DFT results

When CaLaCu4 [Imm2, #44] is calculated with HISS, the atomic volume is 20.2 Å³/atom.
We ran HSE on Pb2CdSnTe4 [R-3m, #166] and found that its atomic volume is 32.2 Å³/atom.
We ran HSE on Sb4AlNAs4 [I-4] (-1% uniaxial strain along [110]) and found that its E(ε) − E(0) is 0.310 meV atom⁻¹ and its σ (uniaxial, tension positive) is -0.404 GPa.
When CaLaIrZn [Amm2, #38] is calculated with HSE, the bulk modulus is 57 GPa.
We ran r²SCAN on Rh3Al5 [P4mm, #99] and found that its density of states within about 0.2 eV of the Fermi energy is 0.428 states/eV per atom.
When Zr3ScAu4 [I4mm, #107] is calculated with r²SCAN (remark: doubtful: the cell and its end members may not have kept one structure), the mixing enthalpy with respect to P4/nmm ZrAu and P4/nmm ScAu is 14.58 meV atom⁻¹.
When ScRhZn2 [I4/mmm] (on the lattice of ScRhCu2) is calculated with LDA, the density of states within about 0.2 eV of the Fermi energy is 0.260 states/eV per atom and the mean magnitude of the group velocity on the Fermi surface is 7.636 10⁵ m/s.
We ran HSE on Ta2Pd [Fmmm, #69] and found that its computed E_g is 0.00 eV.
We ran r²SCAN on Ti2Au [I4/mmm, #139] (remark: without LO-TO splitting) and found that its highest optical phonon frequency at Γ is 308 cm^-1.
When Sr2CdSe2F2 [P-4m2, #115] is calculated with LDA (remark: doubtful: it includes the strain energy of another functional's geometry), the enthalpy of formation is -2.55 eV atom⁻¹.
We ran r²SCAN on WVMoCr [P4mm] and found that its density of states within about 0.4 eV of the Fermi energy is 0.545 states/eV per atom, its maximum zone-centre phonon frequency ω_max of the modelled cell is 338.2 cm^-1 and its mixing enthalpy with respect to P4mm WMo2Cr and P4mm WV2Cr is -46.98 meV atom⁻¹.
When In5PSb4 [Imm2, #44] is calculated with PET-MAD-S 1.6 (machine-learned potential), the atomic volume is 32.9 Å³/atom.
When Ga3AlN2P2 [Cm, #8] (under uniaxial strain of +0.75% in the [010] direction) is calculated with AM05, the E(ε) − E(0) is 0.484 meV atom⁻¹ and the σ (uniaxial, tension positive) is 1.359 GPa.
When CdZrZn2 [P4/mmm, #123] is calculated with r²SCAN, the atomic volume is 17.9 Å³/atom.
We ran SevenNet-l3i5 (machine-learned potential) on Ta3W2Co [P4/mmm, #123] and found that its arithmetic mean of the Voigt and Reuss shear moduli is 53.01 GPa, its E_VRH is 148.4 GPa, its stiffness matrix element C11 is 299.4 GPa, its stiffness matrix element C12 is 222.0 GPa, its stiffness matrix element C13 is 219.3 GPa and its stiffness matrix element C33 is 304.7 GPa.
When YTlSe2 [P63/mmc, #194] (-2% (0001) biaxial strain) is calculated with DD-PBE0, the computed minimum direct band gap is 3.071 eV.
We ran r²SCAN on NbCoMo4 [Cmm2] (+0.8% biaxial strain in the (001) plane) and found that its maximum distance from Co to its first-shell neighbors is 2.874 Å and its (001) out-of-plane strain is -0.756 %.
When HgB2C8N8 [P-3m1, #164] (+3% biaxial strain in (0001), no Poisson relaxation) is calculated with PET-MAD-S 1.6+D3(BJ) (machine-learned potential), the min. optical phonon freq. at Γ (imag. as negative) is 59.00 cm^-1.
When Ca2Ti3O8 [C2/m, #12] (pressure: 15 GPa) is calculated with GGA-PBEsol, the atomic volume is 11.1 Å³/atom.
We ran GGA-PBEsol on Nb3In [Pm-3n, #223] (+1% (110) biaxial strain) and found that its atomic volume is 18.3 Å³/atom. As measured, unstrained Nb3In (Pm-3n) has a volume of 18.64 Å³/atom (diffraction).
When Ge3Si7 [Imm2] is calculated with r²SCAN, the min. optical phonon freq. at Γ (imag. as negative) is 84.88 cm^-1.
We ran r²SCAN+rVV10 on Nb2IrCo3 [R-3m] (on the lattice of Zr2IrCo3) and found that its density of states within about 0.2 eV of the Fermi energy is 0.874 states/eV per atom, its spin polarization ratio near the Fermi energy is -14.14 % and its max. atomic spin moment m_s is 1.772 μ_B.
We ran LDA on Mg4CuGa [I422, #97] (+1.5% (100) biaxial strain) (remark: doubtful) and found that its E(ε) − E(0) is 1.138 meV atom⁻¹.
We ran r²SCAN on Ba2Ca2GaSn [P-1, #2] and found that its density of states within about 0.4 eV of the Fermi energy is 0.717 states/eV per atom, its maximum zone-centre phonon frequency ω_max of the modelled cell is 170.2 cm^-1 and its mixing enthalpy with respect to C2/m BaCaGa and C2/m BaCaSn is -5.206 meV atom⁻¹.